We ran GGA-PBE on a two-dimensional structure of NbSn3S8 and found that its lattice constant a is 7.381 Å, its mean distance to the nearest neighbour is 2.540 Å, its height between the outermost atoms is 2.972 Å, its shortest distance from Nb to its first shell of neighbours is 2.499 Å and its longest distance from Nb to its first shell of neighbours is 2.499 Å. We ran GGA-PBE on BaAl2ZrO6 (R32) (at 1.5 GPa) and found that its calculated smallest direct gap is 3.164 eV. When W3Mo (R-3m) is calculated with GGA-PBEsol, the resistivity times mean free path, ρλ (in the basal plane) is 7.798 10⁻¹⁶ Ω m² and the resistivity times mean free path, ρλ (along c) is 7.613 10⁻¹⁶ Ω m². We ran GGA-PBE on beta-tin germanium and found that its volume is 20.0 Å³ per atom. In the lab, Ge (Fd-3m) shows a volume of 22.63 Å³/atom (298 K, diffraction). We ran HSE on Y3ScO6 (R-3) and found that its calculated band gap is 6.20 eV. When SnSi2Ge3 (C222) is calculated with PET-OMat-S (machine-learned potential), the formation energy is 0.07 eV per atom. We ran GGA-PBE on InGa5AlSb7 (R3m) and found that its calculated band gap is 0.00 eV. When Pb2ZrTiO6 (P4/mmm) is calculated with GGA-PBEsol, the volume is 13.1 Å³ per atom. We ran DFT-LDA on Ta3NbS7Se (P3m1) (remark: doubtful) and found that its density of states within about 0.4 eV of the Fermi level is 0.658 states/eV per atom. When Hf2Pt2SSe7 (P3m1) is calculated with PBE+D3(BJ), the volume is 22.2 Å³ per atom. We ran GGA-PBEsol on tantalum phosphide (I4_1md) (-2.4% uniaxial strain along [100]) and found that its volume is 15.3 Å³ per atom. When ZrTiMo2Si4 (Pmm2) (+1% uniaxial strain along [001]) is calculated with r²SCAN, the density of states within about 0.2 eV of the Fermi level is 0.537 states/eV per atom, the energy relative to the unstrained cell is 0.586 meV/atom and the uniaxial stress, positive in tension is 1.205 GPa. We ran GGA-PBEsol on magnesium titanate (I4/mcm) and found that its calculated band gap is 2.18 eV. Experimentally, MgTiO3 (geikielite, R-3) has a band gap of 3.7 eV. When δ-tungsten mononitride (P-6m2) (-0.5% biaxial strain in the (11-20) plane) is calculated with GGA-PBEsol, the lattice constant a is 2.839 Å, the lattice constant c is 2.864 Å, the density is 16.36 g/cm³, the mean distance to the nearest neighbour is 2.176 Å, the shortest distance from W to its first shell of neighbours is 2.176 Å and the longest distance from W to its first shell of neighbours is 2.181 Å. Experimentally, WN (hexagonal, WC type (Bh), P-6m2) has a = 2.893, c = 2.826 Å (possibly oxygen-containing). Experimentally, unstrained WN (hexagonal, P-6m2) has a density of 15940 kg/m³, or 15.94 g/cm³. When Sc2GaAlO6 (P-6m2) (-3.6% biaxial strain in the (11-20) plane, other dimensions held) is calculated with GGA-PBE, the calculated smallest direct gap is 3.990 eV. When InAlO3 (R3) is calculated with HSE06@PBE, the calculated smallest direct gap is 3.956 eV. We ran HSE06@PBE on Au2WS4 (P-42m) and found that its calculated band gap is 1.32 eV. When Fe7Pt8Ni (Cmmm) (at 4 GPa) is calculated with LDA (VWN), the magnetic moment is 1.41 μB per atom. We ran GGA-PBEsol on double perovskite Ba2NiMoO6 (Fm-3m) and found that its lattice constant a is 7.985 Å, its density is 6.852 g/cm³ and its mean distance to the nearest neighbour is 2.120 Å. Experimentally, it has a = 8.041 Å (295 K, neutron powder diffraction). We ran optB88-vdW on NaYAsBr (P4/mmm) (-3% biaxial strain in the (001) plane) and found that its volume is 24.0 Å³ per atom. When MnFeCo3Ni3 (P4mm) is calculated with GGA-PBE, the density of states within about 0.2 eV of the Fermi level is 1.022 states/eV per atom, the spin polarisation near the Fermi level is -26.55 % and the largest spin moment on one atom is 3.000 μB. When CoAg (P-6m2) is calculated with revPBE, the magnetic moment is 0.90 μB per atom. When YSc3InN5 (R3m) is calculated with MACE-MPA-0+D3(BJ) (machine-learned potential), the bulk modulus is 187 GPa. We ran PET-OMat-S (machine-learned potential) on Hf4CN2 (I-4m2) (-2.25% uniaxial strain along [110]) and found that its volume is 13.4 Å³ per atom.